Formula & Space group & Functional & Electron effective mass [electron masses] & experiment \\
\hline
Li4Tb3DyTe8 & R-3m & r2SCAN+rVV10 & 0.40 & - \\
NaMgTeI & P3m1 & r2SCAN+rVV10 & 0.23 & - \\
NaCrHfO4 & Imma & r2SCAN+U & 2.10 & - \\
BaMn3Fe3O11 & Cmcm & r2SCAN+U & 3.60 & - \\
Na5UTe5 & C2/m & r2SCAN+rVV10 & 3.50 & - \\
FeIrCl6 & P-31c & r2SCAN+U+rVV10 & 44.00 & - \\
ThZrF8 & P2_1/c & r²SCAN & 9.40 & - \\
LiVO2Cl2 & P2_1 & r²SCAN & 2.80 & - \\
TlInS2-III & - & r²SCAN & 0.32 & - \\
Na2PbPuCl8 & P2/m & r2SCAN+rVV10 & 42.00 & - \\
Na2AlCrO4 & P2/m & r2SCAN+U & 2.10 & - \\
SrHfBr6 & C2/m & r2SCAN+rVV10 & 1.50 & - \\
AlNb3(PO4)6 & R3 & r²SCAN & 6.70 & - \\
Sr4Nb2O9 & P6_3/m & r²SCAN & 3.30 & - \\
Fe9Ga7O24 & P1 & r2SCAN+U & 12.00 & - \\
Zn2InGaO5 & P6_3/mmc & r²SCAN & 0.24 & electron mass 0.2 m_e (Seebeck coefficient against carrier density) \\
Fr2MgTe2 & Ibam & r2SCAN+rVV10 & 0.23 & - \\
NaBaClF2 & P4mm & r²SCAN & 0.57 & - \\
Li4MnV3(PO4)4 & Pm & r2SCAN+U & 0.62 & - \\
C12H8N4S & C2/c & r2SCAN+rVV10 & 7.30 & - \\
LiIn3Cl6 & Fm-3m & r2SCAN+rVV10 & 0.56 & - \\
CrOF & P2_1/c & r2SCAN+U & 4.30 & - \\
FrFe2Se3 & Cmcm & r2SCAN+rVV10 & 5.00 & - \\
RbPbAsCl6 & P312 & r2SCAN+rVV10 & 0.98 & - \\
Rb2BaNpTe4 & P2/m & r2SCAN+rVV10 & 5.60 & - \\
CaMgCrO4F & C2/c & r2SCAN+U & 7.70 & - \\
Rb3Na2TlBi2 & P3m1 & r2SCAN+rVV10 & 0.57 & - \\
SnB4O7 & Pmn21 & r²SCAN & 0.68 & - \\
KCrO2 & P6_3/mmc & r2SCAN+U & 3.00 & - \\
Na2CaZrSi2O7F2 & P2_1/c & r²SCAN & 3.40 & - \\
BaLaFeO4 & I4mm & r2SCAN+U & 7.30 & - \\
Ag2Pd(NO2)4 & P2_1/c & r²SCAN & 5.90 & - \\